DFT results

- half-Heusler TaFeSb: HSE06 calculated smallest direct gap 2.468 eV
- cubic gallium phosphide, (001) in-plane biaxial strain of +0.8%: HSE06@PBE calculated smallest direct gap 2.640 eV; vs expt.: unstrained GaP (F-43m): smallest direct gap 2.74 eV (approximate)
- AlBNP in No. 156, (0001) in-plane biaxial strain of +0.8%: PBEsol calculated smallest direct gap 1.230 eV
- stishovite (silica) in No. 136, uniaxial strain ε = -1% along [100]: B3LYP calculated smallest direct gap 8.023 eV; vs expt.: unstrained SiO2 (P42/mnm): optical gap 8.75 eV (single crystal, 290 K, optical absorption threshold)
- ZB gallium arsenide: GW (G₀W₀@PBEsol) calculated smallest direct gap 1.163 eV; vs expt.: band gap 1.42 eV (298 K, direct)
- KInSe2 in No. 140: HSE06 calculated smallest direct gap 2.639 eV; vs expt.: KInSe2 (C2/c): optical gap 2.71 eV (at an unstated temperature, from a Tauc plot of absorption, on a film)
- griceite (lithium fluoride): r²SCAN calculated smallest direct gap 10.33 eV; vs expt.: band gap 13.6 eV (direct, at zone centre)
- GaAlSb2 in P-4m2, at 2 GPa: PBEsol calculated smallest direct gap 0.624 eV
- rock-salt cesium fluoride in No. 225, at p = 4 GPa: HSE06@PBE calculated smallest direct gap 7.479 eV
- cooperite (platinum(II) sulfide), (001) in-plane biaxial strain of -4.5%: HSE06@PBE calculated smallest direct gap 1.317 eV; vs expt.: unstrained PtS (P42/mmc): optical gap 0.8 eV (298 K)
- ordered Mg0.75Zn0.25O in No. 123, -2.4% biaxial strain in (001), no Poisson relaxation: LDA calculated smallest direct gap 3.900 eV
- vacancy-ordered double perovskite Cs2TeCl6 in Fm-3m: r2SCAN+rVV10 calculated smallest direct gap 2.996 eV
- ordered AlAs0.5Sb0.5 in No. 115: HSE03 calculated smallest direct gap 1.229 eV
- rock-salt strontium selenide: B3PW91 calculated smallest direct gap 4.326 eV; vs expt.: smallest direct gap 4.47 eV (NaCl structure, 2 K, at X)
- ScGaAl2N4 in P4mm, -1% uniaxial strain along [001]: PBEsol calculated smallest direct gap 0.666 eV
- CaZn2P2 in No. 164: HSE06@PBE calculated smallest direct gap 1.905 eV
- ZnGeN2 (zinc germanium nitride) in No. 166, (0001) in-plane biaxial strain of -2.4%: HSE06@PBE calculated smallest direct gap 2.459 eV; vs expt.: ZnGeN2 (Pna21): band gap 3.4 eV (vapor-liquid-solid grown, photoluminescence)
- Rb2AgBiCl6 in Fm-3m, on the lattice of Cs2AgBiCl6: HSE06@PBE calculated smallest direct gap 3.918 eV
- rock-salt NaCl in Fm-3m, at 6 GPa: GW (G₀W₀@PBE) calculated smallest direct gap 8.783 eV; vs expt.: NaCl (NaCl structure, Fm-3m) at ambient pressure: band gap 8.5 eV (approximate value)
- Li2CaGeO4 (lithium calcium germanate) in No. 121, (001) in-plane biaxial strain of +1.5%: PBEsol+D3 calculated smallest direct gap 4.241 eV
- rock-salt CaS in Fm-3m, -0.8% biaxial strain in the (111) plane: GW (G₀W₀@PBE) calculated smallest direct gap 4.944 eV; vs expt.: unstrained CaS (NaCl structure, Fm-3m): smallest direct gap 5.34 eV (2 K, at X)
- NaNCO in No. 160: GW (G₀W₀@PBE) calculated smallest direct gap 7.903 eV
- zinc-blende aluminum arsenide in No. 216, under uniaxial strain of +1% in the [111] direction, other dimensions fixed: HSE06@PBE calculated smallest direct gap 2.686 eV; vs expt.: unstrained AlAs (F-43m): smallest direct gap 3.13 eV
- YAlN2 in No. 156, at p = 1.5 GPa: revTPSS calculated smallest direct gap 2.474 eV
- ordered CdS0.5Se0.5 in No. 115, under uniaxial strain of +2% in the [001] direction, other dimensions fixed: HSE06@PBE calculated smallest direct gap 1.560 eV
- ordered Ge0.25Si0.75 in No. 115, +1.5% shear, axes [110] and [001]: HSE06 calculated smallest direct gap 1.351 eV
- Zn2STe in P3m1: PBE0 calculated smallest direct gap 1.747 eV
- cubic cadmium sulfide in No. 216, at p = 2 GPa: PBE calculated smallest direct gap 1.226 eV; vs expt.: CdS (sphalerite, F-43m) at ambient pressure: band gap 2.42 eV (298 K)
- zinc-blende CdTe in F-43m, -1.5% biaxial strain in the (001) plane: PBE calculated smallest direct gap 0.566 eV; vs expt.: unstrained CdTe (F-43m): band gap 1.56 eV (bulk)
- Al2NP in No. 26: GW (G₀W₀@PBE) calculated smallest direct gap 1.737 eV
- InBN2 in P-4m2, -1% biaxial strain in the (110) plane: WC calculated smallest direct gap 0.913 eV
- ordered Si0.5Ge0.5 in No. 164, (0001) in-plane biaxial strain of +2%: HSE06 calculated smallest direct gap 0.396 eV